First-principles data

Q: What does HSE06@PBE give for the (100) surface of orthorhombic MgSiN2 (Pna21) (13.3 Å film)?
A: The computed minimum direct band gap is 3.564 eV.
Measurements on MgSiN2 (Pna21) find a smallest direct gap of 6.35 eV (film, optical transmittance).

Task: estimate the r2SCAN result for a nanosheet of bismuth tellurium chloride (P6$_3$mc) (2-layer).
Answer: computed minimum direct band gap 1.417 eV
In experiments on bulk BiTeCl (polar hexagonal layered, P63mc), the band gap is 0.7 eV (optical spectroscopy).

Q: What does PBE give for ReSTe (F$\bar{4}$3m) (remark: doubtful: the gap is so narrow that the bands may be crossed or inverted)?
A: The computed minimum direct band gap is 0.676 eV.

Task: estimate the vdW-DF-C09 result for the (010) face of TaNbO$_5$ (Cm) (d$_{slab}$ = 3.8 Å).
Answer: computed minimum direct band gap 2.733 eV